[HSE06] MnFeAl2 in Fm-3m, (110) surface, 8.2 Å film (remark: doubtful: it includes the strain energy of another functional's geometry): γ_surf = 1.0 J m-2
[WC] monoclinic GaAl4P4As in Cm (remark: doubtful): electron effective mass m* = 0.32 m_0
[HSEsol+SOC] trigonal Hg3S2Se in P3m1, (11-20) facet, slab thickness = 8.4 Å (remark: doubtful: the cells may differ in a second way, such as a distortion that only some of them made, so their differences needn't come from the stated change): calculated Eg^dir = 1.387 eV
[r²SCAN+rVV10] trigonal CoAu2Cu3Sn6 in P3m1, Zn on the Cu site (Zn_{Cu}) (next to 1 Co, 1 Cu and 6 Sn), substituted fraction x = 1/9: density of states within about 0.4 eV of the Fermi energy = 0.415 states/eV per atom
[HSE06] tetragonal Mg6IrZn in I4/mmm: density of states within about 0.4 eV of the Fermi energy = 0.256 states/eV per atom
[r2SCAN] monoclinic NaNiO2 (sodium nickel oxide) in P21/c: atomic volume = 10 Å^3/atom; vs measured: NaNiO2 (C2/m): volume 9.98 Å³/atom (diffraction)
[rMS-RPBEl] YbFe4Ge2 in P42/mnm, (100) surface, 10.6 Å film (remark: 4f moments left out): total magnetic moment per atom = 0.9 Bohr magnetons per atom
[PBEsol] Ge2Si3 in C2/c, (110) surface, 9.3 Å film, hydrogen-capped: VBM depth below vacuum = 4.7 eV
[SOGGA11] tetragonal Ti4Ga5Sn in P4/m, Ge on the Ga site (Ge_{Ga}) (next to 5 Ga, 1 Sn and 6 Ti), substituted fraction x = 1/15: density of states within about 0.4 eV of the Fermi energy = 0.549 states/eV per atom
[HSE12s+SOC] orthorhombic ScPtAl in Pnma, (001) facet, slab thickness = 7.5 Å: work function = 3.6 eV
[HSE06] orthorhombic SrO2 (strontium peroxide) in Cmcm, Ca on the Sr site (Ca_{Sr}), substituted fraction x = 1/12: calculated maximum gap around the Fermi energy = 4.457 eV, calculated electronic gap between occupied and empty levels = 4.457 eV
[r²SCAN+D3(BJ)] monoclinic PdSnS4 in P2/m, Ag on the Pd site (Ag_{Pd}), 25% Ag doping: a-axis lattice constant = 5.353 angstrom, cell parameter along the b axis = 3.641 angstrom, cell parameter along the c axis = 6.278 angstrom, ⟨d⟩ from the doped site to its 6 NNs = 2.640 angstrom, ΔV/V (per-atom volumes) = -0.658 %
[HSE06] trigonal Y2Pt4InGa in P-3m1, (10-10) facet, slab thickness = 11.5 Å: calculated band gap = 0.0 eV
[PET-MAD-S 1.6 (machine-learned potential)] tetragonal CaAg2Zn2 in I4/mmm: atomic volume = 20 Å^3/atom
[HSE06] HfZr2B6 in P-31m, neutral Zr vacancy, 27-atom cell: density of states within about 0.4 eV of the Fermi energy = 0.150 states/eV per atom
[PBEsol] YMn4Si2 in Cmmm: density of states within about 0.2 eV of the Fermi energy = 0.652 states/eV per atom, shear modulus (VRH average) = 130.2 GPa, E_VRH = 316.6 GPa, VRH Poisson's ratio = 0.216, longitudinal sound velocity vl (polycrystalline) = 7.478 km s⁻¹, transverse acoustic velocity vT in polycrystalline form = 4.503 km s⁻¹